Volume: theory against experiment

Yb4Rh7Sb6 (Im-3m): calculated: r²SCAN 19.49 Å³/atom | measured: 19.05 Å³/atom (293 K, diffraction)
ikunolite (Bi4S3): calculated: rev-vdW-DF2 28.4 Å³/atom; r2SCAN+D4 28.87 Å³/atom; PET-OMAD-S (machine-learned potential) 27.35 Å³/atom; LDA 27.02 Å³/atom; r2SCAN+rVV10 28.49 Å³/atom; GGA-PBEsol 27.36 Å³/atom; r²SCAN 30.19 Å³/atom; optB86b-vdW 28.23 Å³/atom | measured: 27.83 Å³/atom (diffraction)
Ba2UO2(PO4)2 (P-1): calculated: r²SCAN 15.89 Å³/atom | measured: 15.52 Å³/atom (293 K, diffraction)
KCe(SO4)2·H2O (P21/c): calculated: r2SCAN+U 13.12 Å³/atom | measured: 13.23 Å³/atom (293 K, diffraction)
Ba2CuWO6 (I4/m): calculated: PET-OMat-S (machine-learned potential) 14.13 Å³/atom; GGA-PBE 13.89 Å³/atom; GGA-PBEsol 13.24 Å³/atom | measured: 13.37 Å³/atom (diffraction)
C4H6N2OS (P212121): calculated: r2SCAN+rVV10 9.87 Å³/atom | measured: 10.69 Å³/atom (293 K, diffraction)
LiSmP4O12 (C2/c): calculated: r²SCAN 12.55 Å³/atom | measured: 12.56 Å³/atom (298 K, diffraction)
KTh2(PO4)3 (C2/c): calculated: r²SCAN 13.46 Å³/atom | measured: 13.34 Å³/atom (diffraction)
YbCo2Al8 (Pbam): calculated: r²SCAN 15.67 Å³/atom | measured: 16.05 Å³/atom (diffraction)
Os2Si3 (P-4c2): calculated: PET-OMat-S+D3(BJ) (machine-learned potential) 13.91 Å³/atom; GGA-PBEsol 13.98 Å³/atom; r2SCAN+rVV10 13.95 Å³/atom; r²SCAN 14.02 Å³/atom; HSE 13.86 Å³/atom | measured: 13.75 Å³/atom (diffraction)
fcc La (Fm-3m): calculated: r²SCAN 36.92 Å³/atom; GGA-PBE 36.8 Å³/atom; SevenNet-0 (machine-learned potential) 37.09 Å³/atom; GGA-PBEsol 33.8 Å³/atom; r2SCAN+D4 36.65 Å³/atom; AM05 35.09 Å³/atom; PET-OMAD-S (machine-learned potential) 33.76 Å³/atom; LDA 32.15 Å³/atom | measured: 37.03 Å³/atom (diffraction); 37.13 Å³/atom (diffraction); 37.30 Å³/atom (diffraction)
ε-Tm2S3: calculated: GGA-PBE 24.47 Å³/atom; HSE 24.17 Å³/atom; r²SCAN 24.14 Å³/atom | measured: 24.11 Å³/atom (diffraction)
Pb5ZnGa6S15 (Ama2): calculated: r²SCAN 23.65 Å³/atom | measured: 22.98 Å³/atom (293 K, diffraction)
Co(H2PO2)Cl·H2O (Pbca): calculated: r²SCAN 11.56 Å³/atom; r2SCAN+U+rVV10 11.17 Å³/atom; r2SCAN+rVV10 11.07 Å³/atom | measured: 11.50 Å³/atom (diffraction)
C4H7O3N (Pc): calculated: r2SCAN+rVV10 8.94 Å³/atom | measured: 9.25 Å³/atom (120 K, diffraction)
C10H16 (P-421c): calculated: r2SCAN+rVV10 7.04 Å³/atom | measured: 7.38 Å³/atom (diffraction)